DFT results

Compound & Symmetry & Case & Theory & Remark & Result & observed \\
\hline
C₈H₆IN & P1̄ & - & rVV10 & - & bulk modulus 12 GPa & - \\
LiNbPt₂ & P4/mmm & under biaxial strain of +2% in the (001) plane & DFT (r2SCAN) & - & density of states within about 0.2 eV of the Fermi level 0.590 states/eV per atom; mean Fermi velocity 5.460 10⁵ m/s; energy relative to the unstrained cell 7.734 meV/atom; mean in-plane stress, positive in tension 3.813 GPa & - \\
Hf₃Mn₂Ag & P4/mmm & - & DFT (r2SCAN) & - & lattice constant a 3.158 Å; lattice constant c 10.17 Å; density 12.33 g/cm³; mean distance to the nearest neighbour 2.730 Å; shortest distance from Hf to its first shell of neighbours 2.650 Å; longest distance from Hf to its first shell of neighbours 3.158 Å & - \\
Mg₃Al₂S₆ & R3 & same cell size and shape as Mg₃Al₂Se₆ & DFT (r2SCAN) & - & computed band gap 3.0 eV & - \\
FeHf₂Ga₂ & P4/mbm & - & DFT (PBEsol) & - & net magnetic moment 0.2 μB/atom & - \\
Rh5GaAs & P4/mmm & on the lattice of Pt5GaAs & DFT (r2SCAN) & - & reflectance at 589 nm 59.73 %; refractive index at 589 nm 3.191; extinction coefficient at 589 nm 3.759; extinction coefficient at 193 nm 1.669 & - \\
SnTeS4 & P2/m & +3% shear strain between [100] and [010] & rev-vdW-DF2 & doubtful & hole mass (harmonic mean over directions) 0.520 m_e & - \\
Ti3NbN & Pm-3m & - & DFT (PBEsol) & - & lowest optical phonon at the zone centre (negative if imaginary) 217.5 cm⁻¹ & - \\
Cd₂Sn₂SiO₈ & C2/m & - & DFT (r2SCAN) & doubtful & hole mass (harmonic mean over directions) 1.722 m_e & - \\
Hg₃S₂Se & P6₃mc & under biaxial strain of +3% in the (0001) plane & PET-OMat-S+D3(BJ) (machine-learned potential) & - & energy relative to the unstrained cell 12.21 meV/atom; mean in-plane stress, positive in tension 2.333 GPa & - \\
ZnWO₄ & P2/c & uniaxial [001] strain of +1% & HSEsol & - & computed band gap 4.4 eV & - \\
Ni₂Co₃RuSi₄ & Fmm2 & - & SevenNet-0 (machine-learned potential) & - & formation energy -0.5 eV/atom & - \\
ordered BeSn₀.₅Ge₀.₅P₀.₅As₁.₅ & P1 & pressure: 1.5 GPa & GLLB-SC & - & mean electron effective mass 0.33 m_e & - \\
Sr3HfTiMnO9 & P3m1 & on the lattice of Ba3HfTiMnO9 & mTASK & - & largest spin moment on one atom 3.249 μB & - \\
NbAs & Cmcm & - & DFT (PBEsol) & - & volume 17 Å³/atom & NbAs (I41md): volume 17.39 Å³/atom (diffraction) \\
H₄Pb₂CuO₄Cl₂ & P4mm & - & LC-ωPBE & - & computed band gap 8.4 eV & - \\